Computed values

With r²SCAN, we obtain for AlIrMnNb (F4̄3m, No. 216) an a of 6.087 angstrom.
Calculations on wurtzite InSb (P63mc) with r²SCAN yield an a of 4.622 angstrom, a cell length c of 7.617 angstrom, a mass per unit volume of 5.575 g/cm^3, a mean NN distance of 2.837 angstrom and an average bond length from In to its 4 closest atoms of 2.839 angstrom. Experimentally, InSb (P63mc) has a = 4.571, c = 7.522 Å (nanostructure, X-ray diffraction). Experimentally, InSb (cubic, F-43m) has a density of 5.78 g/cm³.